compound & symmetry & system & functional & remark & result & expt. \\
\hline
GeSi4C5 & I-4 & -3% uniaxial strain along [110], other dimensions held & GFN1-xTB (tight binding) & - & mean electron effective mass 0.41 electron masses & - \\
Ba$_4$ICl$_7$ & Pm, no. 6 & - & HSE06@PBE & - & calculated smallest direct gap 5.191 eV & - \\
T2-Al$_2$MgC$_2$ & P$\bar{3}$m1, no. 164 & (11$\bar{2}$0) in-plane biaxial strain of -2.4%, no out-of-plane cell relaxation & DFT-PBEsol & - & mean distance to the nearest neighbour 2.062 Å; shortest distance from C to its first shell of neighbours 1.975 Å; longest distance from C to its first shell of neighbours 2.169 Å & - \\
Si$_2$N$_2$O & Cmc2$_1$, no. 36 & ε_[001] = +2%, uniaxial & PBEsol+D3 & - & energy relative to the unstrained cell 4.089 meV/atom; uniaxial stress, positive in tension 5.901 GPa & - \\
MoCrN$_2$ & P$\bar{3}$m1, no. 164 & - & DFT-PBE & doubtful: it includes the strain energy of another functional's geometry & formation energy -0.44 eV per atom & - \\
6H-ZnS & P63mc & started as P63mc & DFT-PBE & - & formation energy -0.82 eV per atom & ZnS (phase not stated): formation enthalpy -205.98 kJ/mol (298.15 K) \\
half-Heusler SnAuMg & - & at 1.5 GPa & DFT-PBEsol & - & volume 21.6 Å³ per atom & SnAuMg (F-43m) at ambient pressure: volume 21.95 Å³/atom (diffraction) \\
MoWNb$_2$S$_8$ & P3m1, no. 156 & +2% biaxial strain parallel to (0001) & r2SCAN+D3(BJ) & - & volume 19.3 Å³ per atom & - \\
Ga$_4$Te$_2$SeS & P3m1, no. 156 & - & PBE+D3(BJ) & - & lattice constant a 3.899 Å; lattice constant c 16.14 Å; density 5.041 g/cm³; mean distance to the nearest neighbour 2.500 Å & - \\
Ta$_6$ZrC$_7$ & R$\bar{3}$m, no. 166 & ε_[0001] = +2%, uniaxial & DFT-PBEsol & - & mean transverse strain -0.505 % & - \\
RuMoWTa & F$\bar{4}$3m, no. 216 & +1% biaxial strain parallel to (001) & DFT-PBE & - & density of states within about 0.2 eV of the Fermi level 0.804 states/eV per atom; mean Fermi velocity 3.739 10⁵ m/s; energy relative to the unstrained cell 4.547 meV/atom; mean in-plane stress, positive in tension 4.462 GPa & - \\
ZnCdMgO$_3$ & Cm, no. 8 & (001) in-plane biaxial strain of +1.5%, no out-of-plane cell relaxation & DFT (r2SCAN) & doubtful & hole mass (harmonic mean over directions) 0.825 m_e & - \\